* Sc₆ZrTe₉ in P-31m, #162: DFT (PBEsol) volume 26.6 Å³ per atom
* HgCdZn₂S₄ in I-42m, #121: r2SCAN meta-GGA volume 22.4 Å³ per atom
* Ca₂Sb₂Te₂S₃ in P-3m1, #164: HSE06+D3 volume 25.4 Å³ per atom
* Rb₄Pd₂PoSe₂S in Pmm2, #25: vdW-DF3-opt2 volume 30.1 Å³ per atom
* BaWO₄ in I4₁/amd, #141: r2SCAN meta-GGA volume 19.3 Å³ per atom
* AgGa₂Si₂AsP₄ in P2₁, #4: r2SCAN meta-GGA volume 20.2 Å³ per atom
* LiB₂C₂ in P-3m1, #164: r2SCAN meta-GGA volume 8.5 Å³ per atom
* Sc2SnSe4 in Pnma: r2SCAN+rVV10 volume 24.2 Å³ per atom
* Ag₂CdSiTe₄ in I-42m, #121: HSE06+D3 volume 29.9 Å³ per atom
* half-Heusler TiIrSb: optB86b-vdW volume 19.3 Å³ per atom
* Pt2Si in P-62m: r2SCAN meta-GGA volume 14.6 Å³ per atom [observed: Pt2Si (I4/mmm): volume 15.49 Å³/atom (diffraction)]
* Sr2Pb in Pnma: r2SCAN meta-GGA volume 39.6 Å³ per atom
* Sc₃Sb₂S in P-3m1, #164: r2SCAN meta-GGA volume 22.7 Å³ per atom
* KInSb₄ in Pnma, #62: r2SCAN meta-GGA volume 35.9 Å³ per atom
* Cr16O23 in P2: r2SCAN+U volume 9.9 Å³ per atom
* CuIn2PSe2 in I-4m2: r2SCAN meta-GGA volume 25.0 Å³ per atom